chalcopyrite CuBS₂, +0.75% equibiaxial strain in (100); HISS; calculated band-gap energy: 3.3 eV; vs measured: CuBS2 (I-42d): optical gap = 3.61 eV (at an unstated temperature, by diffuse reflectance, on a powder)
cubic YMgLaAg (No. 216); DFT-HSE06; calculated band-gap energy: 0.0 eV
PbHg4S3Se2 (C2/m), on the lattice of PbCd4S3Se2; HISS+SOC; calculated band-gap energy: 0.0 eV
rock-salt ZrN (Fm-3m), +1.2% uniaxial strain along [001]; DFT-HSE06; calculated band-gap energy: 0.0 eV; vs measured: unstrained ZrN (Fm-3m): band gap = 0 eV (a metal, no gap)